DFT results

formula; symmetry; case; functional; remark; result; experiment
RbNiSnO4; Pnma; -; r2SCAN; -; largest on-site spin moment 1.900 μ_B; -
SbTaS4; P3m1; -; SCAN; doubtful: it includes the strain energy of another functional's geometry; ΔE_f -0.6 eV per atom; -
NaMgBO3; C2/c; -1% uniaxial deformation along [100]; PBE; without LO-TO splitting; highest phonon wavenumber at q = 0 (without LO–TO splitting) 1228 1/cm; -
GeF2; P212121; ε_biax = -1% in the (100) plane; rev-vdW-DF2; -; "directionally averaged hole effective mass (harmonic mean) 2.362 mₑ; E(ε) − E(0) 0.392 meV/atom; avg. in-plane stress (+ = tension) -0.264 GPa"; -
In3As2Sb; P3m1; -; PET-OMat-S (machine-learned potential); -; ΔE_f -0.2 eV per atom; -
In5GaSb6; Cm; -; PBE; -; ⟨d⟩ from the Sb site to its 4 NNs 2.844 Å; -
altaite (PbTe); -; external pressure of 1.5 GPa; PBEsol; -; volume per atom 32 Å³ per atom; PbTe (Fm-3m) at ambient pressure: volume = 33.73 Å³/atom (diffraction)
HfMnSi2; Pmn21; -; PBEsol; -; "ρ 8.548 g/cm³; average nearest-neighbor distance ⟨d_NN⟩ 2.444 Å; a 3.824 Å; lattice constant b 5.953 Å; length of lattice vector c 4.943 Å; ⟨d⟩ from the Hf site to its 15 NNs 2.981 Å"; -
In3GaNAs3; Pm; -; PET-OMAD-S (machine-learned potential); -; elastic Debye temperature θ_D 264.8 K; -
Ti2TaRu3; Cmmm; +1.5% shear deformation between [001] and [100]; PET-OMAD-S (machine-learned potential); -; "E(ε) − E(0) 0.975 meV/atom; shearing stress 1.394 GPa"; -
gamma-TiH; P42/mmc; ε_biax = +1.2% in the (001) plane; MACE-MPA-0 (machine-learned potential); -; volume per atom 10 Å³ per atom; -
SrTiO3; P4mm; -; r2SCAN; -; computed E_gap 2.4 eV; SrTiO3 (perovskite): band gap = 3.2 eV (indirect, approximate)
GdRu2; Fd-3m; ε_biax = +2.4% in the (001) plane; LDA; -; "ρ 11.61 g/cm³; average nearest-neighbor distance ⟨d_NN⟩ 2.735 Å; min. Gd–1NN distance 2.994 Å; longest Gd bond length in the first coordination shell 3.223 Å; strain along the (001) plane normal -3.750 %"; -
Pb2TiZrO6; P4/mmm; -; r2SCAN; -; "ρ 8.066 g/cm³; average nearest-neighbor distance ⟨d_NN⟩ 2.149 Å; a 4.072 Å; length of lattice vector c 8.062 Å; ⟨d⟩ from the Zr site to its 6 NNs 2.064 Å"; -
MgZn2O3; Cmc21; +1.5% shear deformation between [010] and [100]; LDA; -; effective mass of electrons 0.25 mₑ; -
GeC; R-3m; external pressure of 4.5 GPa; GLLB-SC; -; directionally averaged hole effective mass (harmonic mean) 0.858 mₑ; -